Computed values

* Ni2AuZn in P4/mmm, tetragonal: PET-OMat-S (machine-learned potential) cell volume per atom 13.2 Å^3/atom
* Cd3PtGa3Ge2 in P-62m, hexagonal: r2SCAN+rVV10 cell volume per atom 18.8 Å^3/atom
* AmBi in R-3m, rhombohedral: DFT (r2SCAN) cell volume per atom 34.8 Å^3/atom
* RbCuWO4 in I-4, tetragonal, (001) in-plane biaxial strain of -1.5%: hybrid DFT (HSE06) cell volume per atom 19.4 Å^3/atom
* Ni5InAs in P4/mmm, tetragonal: DFT (r2SCAN) cell volume per atom 12.8 Å^3/atom
* Zr4Pd5In in P4/mmm, tetragonal, +2% strain applied along the [110] axis: DFT (PBEsol) cell volume per atom 18.1 Å^3/atom
* Ba2RuPbS6 in P4/mmm, tetragonal, external pressure of 3 GPa: MACE-MPA-0 (machine-learned potential) cell volume per atom 24.6 Å^3/atom
* La4Ti3O12 in R-3, -1% biaxial strain in the (11-20) plane: PET-MAD-S 1.6+D3(BJ) (machine-learned potential) cell volume per atom 12.0 Å^3/atom [measured: unstrained La4Ti3O12 (R-3): volume = 12.33 Å³/atom (diffraction)]
* Pb3Zn3SeTe5 in P2/m: DFT (PBEsol) cell volume per atom 27.1 Å^3/atom
* C8H12Cl4N4O2V2 in P-1: r2SCAN+rVV10 cell volume per atom 12.6 Å^3/atom [measured: volume = 13.76 Å³/atom (120 K, diffraction)]
* W5S8 in C2/m, monoclinic: DFT (r2SCAN) cell volume per atom 17.3 Å^3/atom
* ordered CuBS1.5Se0.5 in Pc, monoclinic, +3% strain applied along the [100] axis: AM05+U cell volume per atom 14.7 Å^3/atom
* SrIn in Pm-3m: hybrid DFT (HSE06) cell volume per atom 33.6 Å^3/atom
* LiNbSe3 in R-3, rhombohedral: DFT (PBEsol) cell volume per atom 21.4 Å^3/atom
* Ti2Nb4Mo8AlAg in C2/m, monoclinic, -0.8% strain applied along the [100] axis: DFT (PBEsol) cell volume per atom 15.8 Å^3/atom
* ordered Hf0.5Ti0.5NiCuIn in P-4m2, tetragonal, P-4m2 ordering, 100% unlike pairs: MACE-MPA-0 (machine-learned potential) cell volume per atom 15.4 Å^3/atom
* Y6FeBi2 in P-62m: DFT (r2SCAN) cell volume per atom 28.5 Å^3/atom
* Ba2TlNbO6 in I4/m, tetragonal: MACE-MPA-0 (machine-learned potential) cell volume per atom 15.7 Å^3/atom
* ordered Hf0.5Zr0.25Ti0.25N in C2/m, monoclinic, (100) in-plane biaxial strain of -1.5%: DFT (r2SCAN) cell volume per atom 11.0 Å^3/atom
* YTaBi2O8 in Cmmm: DFT (PBEsol) cell volume per atom 14.2 Å^3/atom
* P (elemental phosphorus) in Pm-3m, cubic, external pressure of 10 GPa: r2SCAN+D3(BJ) cell volume per atom 13.2 Å^3/atom [measured: P (Cmce) at ambient pressure: volume = 19.03 Å³/atom (293 K, diffraction)]
* YSc2In2N5 in Immm: DFT (PBEsol) cell volume per atom 12.4 Å^3/atom
* Pb3SnHf2O9 in P4/mmm, tetragonal, external pressure of 1.5 GPa: DFT (PBEsol) cell volume per atom 13.6 Å^3/atom
* CaTl2Bi2 in P6_3/mmc, hexagonal: PET-MAD-S 1.6 (machine-learned potential) cell volume per atom 36.1 Å^3/atom
* Fe2CrCSn in P4/mmm, tetragonal, (001) in-plane biaxial strain of +2%: MACE-MPA-0 (machine-learned potential) cell volume per atom 12.3 Å^3/atom
* Y4Co2Sn5 in C2/m: DFT (PBEsol) cell volume per atom 22.5 Å^3/atom
* CaHgPH in R-3m, rhombohedral: MACE-MPA-0+D3(BJ) (machine-learned potential) cell volume per atom 18.3 Å^3/atom
* CO2 in Pnma, at 2 GPa: DFT-LDA cell volume per atom 11.3 Å^3/atom [measured: CO2 (Pa-3) at ambient pressure: volume = 14.82 Å³/atom (150 K, diffraction)]
* ZnHfN2 in P3m1, trigonal: hybrid DFT (HSE06) cell volume per atom 12.1 Å^3/atom
* LaTaN2O in Fmmm, started as Fmmm: DFT (r2SCAN) cell volume per atom 13.2 Å^3/atom
* Cu2ZnSnS4 (copper zinc tin sulphide) in I-4, tetragonal, -1.2% strain applied along the [110] axis: hybrid DFT (HSE06) cell volume per atom 20.1 Å^3/atom [measured: unstrained Cu2ZnSnS4 (I-4): volume = 20.02 Å³/atom (293 K, diffraction)]
* Hg3ZnS2Se2 in P3m1, +1% uniaxial strain along [1-100]: Stillinger-Weber (force field) cell volume per atom 25.2 Å^3/atom